DFT results

* In2NSb (R3m): PBEsol formation energy 0.28 eV/atom
* B2 CsI, external pressure of 8 GPa: PBEsol+D3(BJ) hole mass (harmonic mean over directions) 0.494 m_e
* Sc2O3 (C2/m): PBEsol mean distance from the Sc site to its first shell of neighbours 2.098 Å
* Sc2AgCu (P4mm): LDA formation energy -0.15 eV/atom
* Gd10CoSn3 (P63/mmc): PBE+U formation energy -0.37 eV/atom
* SrSnO3 (Imma): PET-OMat-S (machine-learned potential) (remark: without LO-TO splitting) highest zone-center phonon frequency 697 cm-1
* Pt2CuAl (P4/mmm): PBEsol lattice constant a 3.944 Å, lattice constant c 3.500 Å, density 14.66 g/cm³, mean distance to the nearest neighbour 2.636 Å, shortest distance from Cu to its first shell of neighbours 2.636 Å, longest distance from Cu to its first shell of neighbours 2.789 Å
* BiVBr6, sheet, +3% uniaxial strain along a shortest lattice vector: PBEsol ionization energy 5.53 eV
* HfWN2 (P-6m2): SevenNet-0 (machine-learned potential) bulk modulus 286 GPa
* Si (C2/m), +3.6% [100] uniaxial strain: PBEsol lattice constant a 14.30 Å, lattice constant b 3.828 Å, lattice constant c 6.265 Å, density 2.194 g/cm³, mean distance to the nearest neighbour 2.343 Å, shortest distance from Si to its first shell of neighbours 2.310 Å; vs observed: unstrained Si (cubic, Fd-3m): density 2.33 g/cm³ (298 K)
* InP3O9 (Cc), -0.5% biaxial strain in the (001) plane: PET-OMAD-S+D3(BJ) (machine-learned potential) energy relative to the unstrained cell 0.242 meV/atom, mean in-plane stress, positive in tension -0.591 GPa
* NaYPd10 (P6/mmm): SevenNet-l3i5 (machine-learned potential) (remark: without LO-TO splitting) highest zone-center phonon frequency 256 cm-1
* ordered Ge0.5Si0.5O2 (Cmmm), +2% equibiaxial strain in (001): LDA hole mass (harmonic mean over directions) 1.330 m_e, energy relative to the unstrained cell 9.443 meV/atom, mean in-plane stress, positive in tension 8.480 GPa
* HfCrCSi (R3m): LDA (remark: doubtful: it includes the strain energy of another functional's geometry) formation energy -0.38 eV/atom
* CsCrCl3 (C2/m): r²SCAN (remark: not the ground state) net magnetic moment 0.80 μB/atom
* fcc Ir (Fm-3m): LDA bulk modulus 406 GPa; vs observed: bulk modulus 383 GPa (fcc, powder, 300 K, diamond-anvil cell x-ray diffraction)
* HgCdSTe (R3m), external pressure of 2 GPa: LDA volume 27.9 Å³/atom
* HgCd2S3 (P63mc): Stillinger-Weber (force field) volume 24.9 Å³/atom
* Ga2AlInO6 (R3): SevenNet-0 (machine-learned potential) formation energy -2.05 eV/atom
* ZnTlGaO4 (R3m), external pressure of 3 GPa: WC (remark: doubtful) hole mass (harmonic mean over directions) 1.905 m_e
* ordered HgS0.8Se0.2 (I-4m2): PBEsol formation energy -0.18 eV/atom
* ordered AlSe0.75S0.25 (P3m1): PBE+D3(BJ) (remark: without LO-TO splitting) highest zone-center phonon frequency 471 cm-1
* ZrTi3Si4 (Pmm2): PBEsol formation energy -0.60 eV/atom
* K2PtH4 (I4/mmm), -2.4% uniaxial strain along [100]: HSE06@PBE calculated band gap 3.81 eV
* Ga2AlN3 (P3m1), +1.2% [11-20] uniaxial strain: LDA mean transverse strain -0.301 %
* SnGe2N4 (P21/m), -0.5% equibiaxial strain in (100): MACE-MPA-0 (machine-learned potential) volume 14.0 Å³/atom
* ZrNbTi2O8 (C222), +2.4% equibiaxial strain in (010): LDA (remark: doubtful: the average over energy may be far from the value at the Fermi level itself, and can even change the other way) density of states within about 0.4 eV of the Fermi level 0.350 states/eV per atom
* Pb4S2SeTe (Pm): rev-vdW-DF2 mean electron effective mass 0.26 m_e
* GeSe, 2D form, +2.4% uniaxial strain along the shortest lattice vector: HSE06@PBE calculated smallest direct gap 1.259 eV
* Mg3CdZn2O6 (Cm), (001)-plane biaxial strain: +2.4%, cell clamped out of plane: PBEsol calculated band gap 1.45 eV
* wurtzite AlP, -1% equibiaxial strain in (0001): HSE06@PBE calculated smallest direct gap 3.413 eV; vs observed: unstrained AlP (F-43m): smallest direct gap 3.6 eV (298 K, at zone centre)
* ordered Ge0.25Si0.75 (P-4m2), +1.5% equibiaxial strain in (100): GW (G₀W₀@PBEsol) calculated band gap 0.69 eV